1. orthorhombic W3O5 [Pnma]: DFT-HSE06 volume per atom 12.8 Å^3/atom
2. cubic TiP [F-43m]: DFT-r2SCAN volume per atom 21.2 Å^3/atom
3. triclinic In2Sn3Si2 [P1]: DFT-r2SCAN volume per atom 28.4 Å^3/atom
4. tetragonal Hf3V8Mn [P-4m2]: DFT-r2SCAN volume per atom 16.1 Å^3/atom
5. VO2 [I4/m]: r2SCAN+U volume per atom 11.3 Å^3/atom; vs measured: VO2 (P21/c): volume = 9.84 Å³/atom (diffraction)
6. Fe3Sn7 [Im-3m]: DFT-r2SCAN volume per atom 21.0 Å^3/atom
7. triclinic GeBr4 [P-1], no spin: r2SCAN+rVV10 volume per atom 33.5 Å^3/atom; vs measured: GeBr4 (P21/c): volume = 34.68 Å³/atom (93 K, diffraction)
8. rhombohedral Eu3Hf3Sb4 [R-3m]: DFT-r2SCAN volume per atom 29.5 Å^3/atom
9. Ag3NiPd6Se8 [P1]: DFT-r2SCAN volume per atom 18.9 Å^3/atom
10. monoclinic MnScTiO5 [P21/c]: r2SCAN+U volume per atom 12.1 Å^3/atom
11. triclinic RuSiO5 [P1]: r2SCAN+rVV10 volume per atom 11.7 Å^3/atom
12. orthorhombic Pd6CuCd5 [Immm]: DFT-r2SCAN volume per atom 16.3 Å^3/atom
13. Pd5Ag2Si3 [Cm]: DFT-r2SCAN volume per atom 15.1 Å^3/atom
14. trigonal ZrSi2O6 [P-31m]: DFT-r2SCAN volume per atom 9.4 Å^3/atom
15. triclinic SrMnO2(SO4) [P-1]: r2SCAN+U volume per atom 12.8 Å^3/atom
16. tetragonal Mg2Ta7V2Be32C26 [P4/mmm]: DFT-r2SCAN volume per atom 8.1 Å^3/atom